Computed values

PET-MAD-S 1.6 (machine-learned potential) run on AgInTe2 [R3m] finished: enthalpy of formation = -0.32 eV/atom; vs measured: AgInTe2 (I-42d): formation enthalpy = -115.1 kJ/mol (powder, 298 K, solid-state EMF at 420-489 K)
r2SCAN+D3(BJ) run on GaAsSe₄ [P4̄2c] finished: enthalpy of formation = -0.26 eV/atom
rSCAN run on V₄Ti₄C₃N [I4mm] (remark: doubtful: it includes the strain energy of another functional's geometry) finished: enthalpy of formation = -0.87 eV/atom
rev-vdW-DF2 run on CaLaS2 [R-3m] finished: enthalpy of formation = -2.31 eV/atom
PET-OMat-S (machine-learned potential) run on germanium(IV) sulfide [I4/mcm] finished: enthalpy of formation = 0.00 eV/atom; vs measured: GeS2 (P21/c): formation enthalpy = -125 kJ/mol, or -0.431 eV per atom (at 298 K, by fluorine bomb calorimetry)
rVV10 run on ScInB₂P₄ [I4̄2m] (remark: doubtful: it includes the strain energy of another functional's geometry) finished: enthalpy of formation = -0.18 eV/atom
rVV10 run on W₂TiO₈ [P3̄m1] finished: enthalpy of formation = -2.51 eV/atom
vdW-DF run on Ti3NbSi8 [Cm] (remark: doubtful: it includes the strain energy of another functional's geometry) finished: enthalpy of formation = -0.32 eV/atom